DFT results

LiAu2Sb in P4/mmm, #123
functional: RPA@r2SCAN
ΔEf: -0.19 eV per atom

Lu2YLa3O9 in P3m1, #156, +1% uniaxial strain along [0001]
functional: DFT-HSE06
calculated smallest direct gap: 5.556 eV
strain energy: 0.450 meV per atom
axial stress under uniaxial loading (tensile positive): 1.096 GPa

AlPdZr in Imma, #74
functional: EAM (force field)
lowest zone-center optical phonon frequency (negative if imaginary): 62.25 cm^-1

molybdenum diphosphide in C2/m, #12
functional: DFT-r2SCAN
cell length a: 8.479 Å
b: 3.170 Å
c-axis lattice parameter: 7.491 Å
density ρ: 5.970 g cm⁻³
average distance from each atom to its closest neighbor: 2.391 Å
lattice angle β of the conventional cell: 119.2 degrees
measured: c = 7.472 Å (X-ray diffraction, on the paper's own axes)

rock-salt zinc sulfide, -2.4% biaxial strain in the (001) plane, other dimensions held
functional: PET-OMat-S (machine-learned potential)
strain energy: 11.11 meV per atom
average in-plane normal stress (+ tensile, − compressive): -5.092 GPa

Mg6BiSbN in F-43m
functional: SG4
calculated E_gap: 0.00 eV

Rh4MoTi5 in P4/mmm, #123
functional: DFT-r2SCAN
bulk elastic modulus: 199 GPa

TiSc2N3 in I4/mmm, #139
functional: HSE12s
DOS near EF (about ±0.4 eV): 0.191 states/eV per atom

ZnAuPtPd2 in Cmcm, #63
functional: r2SCAN+SOC
volume: 15.0 Å3/atom

tellurium dioxide in P42/mbc, #135
functional: HSE06+BSE
median energy of optical excitations: 6.167 eV

N in P63/mmc
functional: vdW-DF-cx
calculated smallest direct gap: 6.688 eV
measured: N2 (Pa-3): optical gap 8.5 eV (film, 6 K, VUV absorption)

SnNiAuAg in P3m1, #156, at 5 GPa
functional: r2SCAN-L
remark: doubtful
average electron speed at the Fermi level: 5.964 10⁵ m/s

Hf2TeSe in P-6m2
functional: AM05
DOS near EF (about ±0.2 eV): 0.300 states/eV per atom
average electron speed at the Fermi level: 4.423 10⁵ m/s

ZnPt2CaSi in P4/nmm, #129
functional: r2SCAN+D3(BJ)
calculated E_gap: 0.00 eV

SiSn in Cm
functional: DFT-PBEsol
volume: 29.0 Å3/atom

D022 vanadium trialuminide, +1.2% shear strain between [100] and [001]
functional: DFT-r2SCAN
average distance from each atom to its closest neighbor: 2.644 Å
min. V–1NN distance: 2.646 Å
distance from vanadium to the furthest atom in its first coordination sphere: 2.801 Å

PdTa2 in I4/mcm, #140
functional: PET-OMat-S (machine-learned potential)
isotropic shear modulus μ (Hill approximation): 68.03 GPa
aggregate Young's modulus Y (VRH): 183.6 GPa
C11: 301.4 GPa
C12: 176.9 GPa
C13: 126.0 GPa
C33: 371.6 GPa

Pt3Sn2S5Se5 in P3m1, #156
functional: rev-vdW-DF2
calculated E_gap: 0.00 eV

Ga4SiC4 in P63mc, #186
functional: TASK
effective mass of electrons: 0.28 m0

CrB-type manganese monoboride, +3% biaxial strain in the (001) plane, other dimensions held
functional: PBEsol+DMFT
long-time d-shell moment in the paramagnet (maximum over sites): 1.345 μ_B
highest instantaneous on-site magnetic moment of the d electrons: 2.291 μ_B
m*/m_band: 3.280

Sc4Sr3O9 in R3, #146
functional: DFT-HSE06
remark: doubtful: it includes the strain energy of another functional's geometry
ΔEf: -3.40 eV per atom

MnRuIrMgC in Pmmm, #47
functional: DFT (LDA)
remark: not the ground state
ΔEf: -0.03 eV per atom

SnKP in P63mc, #186
functional: DFT-r2SCAN
density ρ: 3.531 g cm⁻³
average distance from each atom to its closest neighbor: 2.831 Å
cell length a: 4.007 Å
c-axis lattice parameter: 12.77 Å
mean distance between the phosphorus site and the 3 closest atoms: 2.635 Å

Al4Mn in I4/m, #87
functional: PET-OMat-S (machine-learned potential)
bulk elastic modulus: 91 GPa